Simulation summary

| Crystal | Symmetry | System | measured | Functional | Remark | Result |
|---|---|---|---|---|---|---|
| Pt-Ag compound Pt₅Ag₆ | - | (100) film, film thickness ~9 Å, {211}-oriented with respect to the parent cubic axes | - | HSE06 | doubtful | WF 5.24 eV |
| Ir-Rh compound IrRh₄ | R3̄m | (101̄1)-oriented surface, 9.3 Å thick layer | - | GGA-PBEsol | - | density of states within about 0.2 eV of the Fermi energy 1.370 states/eV per atom |
| zirconium tin selenide ZrSn₃Se₈ | P2/m | sheet, 2 layers thick | - | rVV10 | - | IP 5.99 eV |
| HMgOF | Pmn21 | - | HMgOF (Pnma): volume 9.10 Å³/atom (diffraction) | SevenNet-0+D3(BJ) (machine-learned potential) | - | volume 8.8 Å³ per atom |
| Cd₃O₂S | Cc | (010)-oriented surface, 17.0 Å thick layer | - | r²SCAN+rVV10 | - | conduction band minimum below the vacuum level 5.34 eV |
| Cs₂LiPO₄ | Cmc2₁ | neutral missing Li atom (v_Li), 32-atom supercell | - | MS-B86bl | - | net spin magnetization integrated over the cell 1 μ_B; maximum spin magnetic moment on a single atom 0.186 μ_B |
| platinum silicide Pt₂Si₃ | P6₃/mmc | - | - | r²SCAN+SOC | - | density of states within about 0.4 eV of the Fermi energy 0.241 states/eV per atom |
| calcium ruthenium cobalt silicide CaRuCoSi₂ | I4̄m2 | (100)-oriented surface, 10.0 Å thick layer | - | GGA-PBEsol | - | density of states within about 0.2 eV of the Fermi energy 0.664 states/eV per atom |
| ZrNiCuAl | F-43m | (110) surface, 4.3 Å film | - | HSE06 | - | calculated bandgap 0.43 eV |
| Ti-W-Ru compound Ti₃WRu₄ | R3̄m | (112̄0)-oriented surface, 6.5 Å thick layer | - | SevenNet-0 (machine-learned potential) | - | surface energy σ 1.85 J m-2 |
| Ag-Cu compound Ag₂Cu | P4/nmm | Pb at the Ag position (Pb_Ag) (13-fold site), site fraction 1/16 | - | SCAN+rVV10 | - | density of states within about 0.4 eV of the Fermi energy 0.275 states/eV per atom |
| Ba4SrGaAl5 | P-6m2 | In substituting for Ga, 1 in 4 | - | r²SCAN | - | density of states within about 0.4 eV of the Fermi energy 0.615 states/eV per atom |